{"formula": "rock-salt ScS", "sg": "Fm-3m", "xc": "DFT-PBEsol", "remark": "doubtful", "electron-phonon resistivity at 300 K [μΩ cm]": 28, "observed": "resistivity 20 μΩ cm (300 K)"}
{"formula": "AgAl4", "sg": "I4/mmm", "case": "on the lattice of CuAl4", "xc": "DFT-PBEsol", "electron-phonon resistivity at 300 K [μΩ cm]": 4}
{"formula": "AlGaNAs", "sg": "Pmm2, #25", "xc": "DFT-PBEsol", "remark": "doubtful", "electron-phonon resistivity at 300 K [μΩ cm]": 65}
{"formula": "TaVC", "sg": "P3m1, #156", "xc": "DFT-r2SCAN", "electron-phonon resistivity at 300 K [μΩ cm]": 23}